Q: What does LAK give for potassium nitrate (KNO₃) [R3m] (remark: doubtful: it relaxed to a cell whose proportions differ from the given one's by over 8%)?
A: The mean electron effective mass is 2.87 electron masses.

Q: What does DFT (r2SCAN) give for Nb1 O4 V1 [Cmmm]?
A: The net magnetic moment is 0.33 μB per atom.

Q: What does GFN1-xTB (tight binding) give for B2 N1 P1 [R3m] (+2% biaxial strain in the (0001) plane, other dimensions held) (remark: without LO-TO splitting)?
A: The highest zone-center phonon frequency is 930 cm⁻¹.

Task: estimate the AM05 result for I1 Mg1 P1 Zn1 [P3m1].
Answer: volume 28.1 Å³ per atom

Task: estimate the DFT-LDA result for Co7 Ru1 [Im3̄m].
Answer: formation energy 0.25 eV per atom

As measured, Ba2SnO4 (I4/mmm) has a volume of 16.17 Å³/atom (diffraction).
Q: What does DFT (PBEsol) give for Ruddlesden-Popper barium orthostannate [I4/mmm]?
A: The volume is 16.3 Å³ per atom.

Q: What does PBE+U give for O6 Ru1 Sr2 Ti1 [I4/m] (+0.5% biaxial strain in the (100) plane)?
A: The theoretical band gap is 0.00 eV.

As measured, PtSi (Pnma) at ambient pressure has a volume of 14.95 Å³/atom (diffraction).
Task: estimate the DFT (PBE) result for platinum silicide (PtSi) [P6₃/mmc] (at 12 GPa).
Answer: volume 15.2 Å³ per atom

Task: estimate the DFT (PBE) result for Ruddlesden-Popper Sr₂ZrO₄ [I4/mmm] (at 4 GPa).
Answer: lattice constant a 4.106 Å, lattice constant c 12.68 Å, density 5.135 g/cm³, mean distance to the nearest neighbour 2.158 Å and mean distance from the Zr site to its 6 nearest neighbours 2.071 Å

Q: What does PBE+D4 give for Al1 As3 Ga2 [P3m1] (-2.4% biaxial strain in the (10-10) plane)?
A: The theoretical smallest direct gap is 0.835 eV.

When unstrained SnO (P4/nmm) is measured, the band gap is 0.7 eV.
Q: What does HSE06@PBE give for SnO [Pmn21] (+5.4% shear strain between [001] and [100])?
A: The theoretical band gap is 2.00 eV.

Task: estimate the PET-OMAD-S (machine-learned potential) result for C2 Nb2 Ta1 V1 [Cm].
Answer: formation energy -0.54 eV per atom

Task: estimate the DFT (PBE) result for Ge1 Mo2 Nb2 Si7 [P4mm].
Answer: theoretical band gap 0.00 eV

Task: estimate the DFT (PBE) result for Al1 In2 N1 P2 [P3m1].
Answer: elastic constant C44 33.26 GPa

In the lab, Pb (Fm-3m) at ambient pressure shows a volume of 30.33 Å³/atom (diffraction).
Task: estimate the DFT (PBEsol) result for face-centered cubic metallic lead (at 1 GPa).
Answer: volume 29.5 Å³ per atom

Q: What does BLYP give for Co1 Ir2 Ru1 [C2/m] (+1.6% biaxial strain in the (001) plane)?
A: The net magnetic moment is 0.34 μB per atom.

Q: What does DFT (r2SCAN) give for HgZn3Se2Te2 [Pmm2] (+1% biaxial strain in the (001) plane)?
A: The volume is 27.4 Å³ per atom.

Task: estimate the GFN1-xTB (tight binding) result for gray tin (tin) (+1.5% biaxial strain in the (001) plane, other dimensions held).
Answer: lowest optical phonon at the zone centre (negative if imaginary) 205.8 cm⁻¹

Q: What does rVV10 give for Ge2SSe [P21/c]?
A: The formation energy is -0.34 eV per atom.

Q: What does DFT (PBE) give for α-tungsten(VI) oxide [P4/nmm] (-3% biaxial strain in the (001) plane, other dimensions held) (remark: without LO-TO splitting)?
A: The highest zone-center phonon frequency is 1137 cm⁻¹.

Q: What does DFT (PBE) give for Ga3 In1 Sb4 [Pm]?
A: The lowest optical phonon at the zone centre (negative if imaginary) is 30.81 cm⁻¹.

As measured, unstrained SrS (Fm-3m) has a band gap of 4.1 eV (298 K).
Q: What does DFT (PBEsol) give for rock-salt SrS [Fm-3m] (+3.6% biaxial strain in the (110) plane, other dimensions held)?
A: The theoretical band gap is 2.38 eV.

Task: estimate the DFT (PBE) result for Cu3Se2Te [P3m1] (+2% biaxial strain in the (0001) plane).
Answer: density of states within about 0.4 eV of the Fermi level 0.363 states/eV per atom

Q: What does PET-OMat-S (machine-learned potential) give for Ag2 O2 Zn1 [P2₁/c] (-1% biaxial strain in the (100) plane)?
A: The volume is 14.9 Å³ per atom.